DFT results

Calculations on rutile SnO2 (P42/mnm) (+2% biaxial strain in the (100) plane) with rigid-ion Morse (force field) yield an atomic volume of 12.2 Å3/atom. Experiment gives unstrained SnO2 (P42/mnm) a volume of 11.91 Å³/atom (diffraction). Calculations on pyrite-type SiO2 (Pa-3) with DFT-LDA yield an atomic volume of 7.2 Å3/atom. Experiment gives SiO2 (P3221) a volume of 12.55 Å³/atom (diffraction). With AM05, we obtain for Cd$_2$PdCuP$_2$ (cadmium palladium copper phosphide) (P$\bar{6}$m2) an atomic volume of 17.1 Å3/atom. Calculations on CuPt-ordered Ga$_{0.5}$Al$_{0.5}$As with PET-MAD-S 1.6 (machine-learned potential) yield an atomic volume of 22.9 Å3/atom. Calculations on chalcopyrite magnesium silicon phosphide (I$\bar{4}$2d) (-2% strain applied along the [110] axis) with r2SCAN meta-GGA yield an atomic volume of 20.7 Å3/atom. In the lab, unstrained MgSiP2 (I-42d) shows a volume of 20.65 Å³/atom (diffraction). Calculations on intermetallic NbCoMo$_4$ (Cmm2) ((001)-plane biaxial strain: +1.6%) with DFT (PBEsol) yield an atomic volume of 15.0 Å3/atom. With DFT (PBEsol), we obtain for intermetallic Nb$_5$Zn (Cmmm) an atomic volume of 16.9 Å3/atom. With DFT (PBEsol), we obtain for intermetallic InYAl$_4$ (P$\bar{3}$m1) an atomic volume of 19.6 Å3/atom. Calculations on CsRb2KS2 (P-4m2) with DFT (PBEsol) yield an atomic volume of 37.9 Å3/atom. Calculations on BaSrCu$_3$O$_5$ (barium strontium copper oxide) (Amm2) ((001)-plane biaxial strain: -2%) with r2SCAN meta-GGA yield an atomic volume of 13.8 Å3/atom. Calculations on ordered AuIn$_{0.5}$Ga$_{0.5}$Se$_2$ (I$\bar{4}$2m) with rMS-RPBEl yield an atomic volume of 26.4 Å3/atom. With DFT (PBEsol), we obtain for intermetallic TiRuAl$_2$ (P4/mmm) an atomic volume of 14.6 Å3/atom. With r²SCAN+D3(BJ), we obtain for intermetallic TaIrAl (I4mm) an atomic volume of 15.0 Å3/atom. With TM, we obtain for Heusler ScNi$_2$In an atomic volume of 14.9 Å3/atom. With DFT-LDA, we obtain for rubidium hydrosulfide (Cmcm) ((001)-plane biaxial strain: -1%) an atomic volume of 22.6 Å3/atom. With DFT (PBEsol), we obtain for Ca$_2$PtAuP$_2$ (calcium platinum gold phosphide) (P$\bar{6}$m2) ((001)-plane biaxial strain: +3%) an atomic volume of 20.7 Å3/atom.